| Formula | Space group | Functional | Remark | Result | experiment |
|---|---|---|---|---|---|
| Ni2GeSi | P21/c | r²SCAN | - | incompressibility 163 GPa | - |
| Ge<sub>2</sub>Ir<sub>2</sub>RuTi<sub>2</sub> | #160 | DD-RSH-CAM with spin-orbit coupling | - | calculated excess of the smallest direct bandgap over the fundamental bandgap at the DD-RSH-CAM level 0.35 eV | - |
| magnesium orthostannate | #62 | HSE06 | - | calculated band-gap energy 3.63 eV | - |
| Fe7Cu2 | Fmmm | r²SCAN | - | G 50 GPa; E 137 GPa | - |
| β-sulfuric anhydride | - | r²SCAN | - | ρ 2.39 g/cm3; decomposition energy ΔE<sub>d</sub> (compound minus competing phases) -186 meV per atom; energy of cohesion 3.99 eV per atom | density 2.42 g/cm³ (asbestos-like form); SO3 (phase not stated): cohesive energy 1480.8 kJ/mol, or 3.8369 eV per atom (enthalpy of atomisation at 298 K) |
| BiLa<sub>3</sub>Ni | #62 | r²SCAN | - | G 24 GPa; E 61 GPa | - |
| Al<sub>2</sub>GaN<sub>3</sub> | #44 | HSE06 | - | calculated lowest direct bandgap 4.59 eV | Al2GaN3 (alloy, P63mc): band gap 4.87 eV (film, optical transmittance and reflectance) |
| LaTh3Al8 | Pmmn | r²SCAN | - | volume 23.8 Å^3/atom | - |
| (331) nickel surface | - | r²SCAN | - | workfunction 4.48 eV | Ni (Fm-3m): work function 5.04 eV |
| CoNPd | #123 | r²SCAN | - | G 60 GPa; E 165 GPa | - |
| Al<sub>23</sub>Mo<sub>5</sub>Ti<sub>4</sub> | #123 | r²SCAN | the magnetic order is undecided | maximum atomic magnetic moment μ<sub>max</sub> 0.51 μB; saturation magnetization 0.00 T; absolute value of the spin polarization at E<sub>F</sub> 0.00 %; energy gain of the FM state over the most stable alternative spin configuration -2 meV per magnetic atom | - |
| La<sub>3</sub>Sc<sub>2</sub>Sn<sub>3</sub> | #193 | r²SCAN+rVV10 | - | E<sub>form</sub> -0.78 eV per atom | - |
| Na2Mg5Al18O32F2 | R-3m | r²SCAN | - | E<sub>form</sub> -3.22 eV per atom | - |
| KPSn | #186 | r²SCAN | - | net spin moment 0.00 μB/atom | - |
| N<sub>5</sub>Sr<sub>4</sub>Zr<sub>3</sub> | #166 | r²SCAN | - | net spin moment 0.00 μB/atom | - |
| paramelaconite (Cu<sub>4</sub>O<sub>3</sub>) | - | r²SCAN+U+rVV10 | - | ρ 6.10 g/cm3; decomposition energy ΔE<sub>d</sub> (compound minus competing phases) 8 meV per atom | density 6.04 g/cm³ (paramelaconite, tetragonal) |